r2SCAN gives alpha-VIr an atomic volume of 13.6 Å^3/atom. In experiments on it, the volume is 13.67 Å³/atom (diffraction).
r2SCAN predicts that Al2B3P4As (R3m) has an atomic volume of 15.5 Å^3/atom.
HSE06 predicts that LiMoOsIn (F-43m) has a calculated Eg of 0.00 eV.
WC gives AgCdSn (I4mm) a DOS near EF (about ±0.2 eV) of 0.381 states/eV per atom.